Formula; Space group; Case; Method; Remark; Theoretical band gap [eV]; expt.
Ga3Mg6Si2Ge; C2, No. 5; biaxially strained by -0.8% in the (001) plane; HSE06 hybrid DFT; -; 0.00; -
PbSn5O8; P-1, No. 2; -; RS-DDH; -; 2.19; -
Cd2Mg3ZnS6; Cm; -; WC; -; 2.09; -
Rb2AcYTeS3; Pm; -; TM; -; 1.94; -
1T-hafnium diselenide; P-3m1, No. 164; -2% uniaxial strain parallel to [0001]; rev-vdW-DF2; doubtful: two programs disagree under rev-vdW-DF2; 0.32; unstrained HfSe2 (P-3m1): band gap = 1.1 eV
Ge5Si7; P3m1, No. 156; -; HISS; -; 1.26; -
In2Ba3As2P2; C2, No. 5; -; r2SCAN meta-GGA; -; 1.36; -
AgCd2InSe4; Cm; -; HSE06 hybrid DFT; -; 0.74; -
RhKSe2; P-3m1, No. 164; in the unit cell of KRhS2; HSE06 hybrid DFT; -; 1.88; -
Na2SiSeO6; R3, No. 146; -; HSE06 hybrid DFT; -; 5.11; -
ZnBeS2; P-4m2, No. 115; biaxially strained by +1.5% in the (001) plane; PBE0; -; 4.89; -
Ge2Si; P-3m1, No. 164; -; r2SCANh; -; 1.09; -
Ag2SrTe2; P-3m1, No. 164; in the unit cell of CaAg2Te2; r2SCANh; -; 2.02; -
AlCoIrNb; F-43m, No. 216; -; HSE06 hybrid DFT; doubtful; 0.46; -
VWC2; Pmm2, No. 25; -; HSE06 hybrid DFT; -; 0.00; -
Sr2Ag2AsPO8; Amm2; +2% uniaxial strain along [010], other dimensions held; DFT (PBEsol); -; 1.53; -
IrRh2Al3; P4/mmm; -; HSE06 hybrid DFT; -; 0.00; -
Al3PSb2; P3m1, No. 156; in the unit cell of Ga3PSb2; PBEsol+SOC; doubtful: the gap is so narrow that the bands may be crossed or inverted; 0.13; -
SnSr2; Fm-3m, No. 225; pressure: 2 GPa; r2SCAN meta-GGA; -; 0.63; -
Ga2BaTe4; Cccm, No. 66; -; r2SCAN meta-GGA; -; 0.93; -
KAsF4; C2, No. 5; biaxially strained by +1.5% in the (001) plane; HISS; -; 6.99; -
magnesium oxide; P42/mnm, No. 136; -; DD-r2SCANH; -; 7.00; MgO (Fm-3m): band gap = 7.8 eV
ZnMoTiHf; P4mm, No. 99; -; DFT (PBEsol); -; 0.00; -
TiTaCoAl5; P4/mmm; -; HSE06 hybrid DFT; not the ground state; 0.00; -
TaV3Ga2C2; P3m1; -; DFT (PBEsol); -; 0.00; -
Cs3AgTe; P63/m; -1.5% uniaxial strain along [0001], other dimensions held; r2SCAN+rVV10; -; 0.00; -
Zn2AgBO4; I-42m, No. 121; -; PBEsol+SOC; -; 0.38; -
Cu2Ru; P-3m1, No. 164; -; HISS; -; 0.00; -
Ni5Ta; Cmmm, No. 65; -; AM05; -; 0.00; -
Ga2S2Te; I41md, No. 109; +1.5% uniaxial strain parallel to [100]; r2SCAN meta-GGA; -; 2.47; -
ordered AlSe0.5S0.5; Cm, No. 8; -; LMBJ; -; 2.49; -
TeS; P1, No. 1; -; HISS; -; 1.52; -